{"compound": "Ga₃AlN₃P", "space_group": "R3m", "method": "PBEsol", "remark": "doubtful: the gap is so narrow that the bands may be inverted", "average electron effective mass [m₀]": 0.23}
{"compound": "CaMn₂Sb₂", "space_group": "P2₁/m", "system": "in the unit cell of CaMn₂Bi₂", "method": "HSE06", "remark": "doubtful: it relaxed to a cell whose proportions differ from the given one's by over 8%", "calculated bandgap energy [eV]": 0.00}
{"compound": "Sn₃STe₄Se", "space_group": "P1", "method": "rVV10", "DOS within ~0.4 eV of EF [states/eV per atom]": 0.559, "maximum zone-centre vibrational frequency of the computational cell [cm⁻¹]": 214.2, "Sn₃SSe₅–Sn₃STe₅ mixing energy (R3 endmembers as reference) [meV atom⁻¹]": 3.926}
{"compound": "Na₂HgSiSe₄", "space_group": "I4̄2m", "method": "MS2", "formation energy [eV/atom]": -0.68}
{"compound": "SnZrF₆", "space_group": "R3̄", "method": "PBEsol", "frequency of the lowest Γ-point optical mode (negative values denote imaginary frequencies) [cm⁻¹]": 16.70, "mean high-frequency relative permittivity": 2.419, "n_avg (long-wavelength limit, mean over directions)": 1.555, "ne − no": 0.000}
{"compound": "Al₂TeSSe", "space_group": "Cc", "system": "in the unit cell of Ga₂TeSSe", "method": "TASK", "calculated bandgap energy [eV]": 3.83}
{"compound": "Mg₂LuNbO₆", "space_group": "R3", "method": "r2SCAN", "remark": "without LO-TO splitting", "top zone-centre optical mode [cm⁻¹]": 751}
{"compound": "ZnHgBi2As2", "space_group": "Pm", "method": "PBEsol", "V/N [Å^3/atom]": 24.0}
{"compound": "Mg₃RhCd₂", "space_group": "P4/mmm", "method": "PET-OMAD-S (machine-learned potential)", "remark": "without LO-TO splitting", "top zone-centre optical mode [cm⁻¹]": 318}
{"compound": "LiRuF₆", "space_group": "P312", "method": "PBEsol", "total magnetic moment per atom [μB per atom]": 0.38}
{"compound": "SiSe2", "space_group": "I-42d", "system": "+2.4% biaxial strain in the (001) plane", "method": "PET-OMat-S (machine-learned potential)", "V/N [Å^3/atom]": 28.4, "experiment": "unstrained SiSe2 (Ibam): volume = 28.25 Å³/atom (diffraction)"}
{"compound": "B8 AlAs", "system": "ε_biax = -2.4% in the (0001) plane", "method": "optB88-vdW", "V/N [Å^3/atom]": 18.6, "experiment": "unstrained AlAs (F-43m): volume = 22.67 Å³/atom (diffraction)"}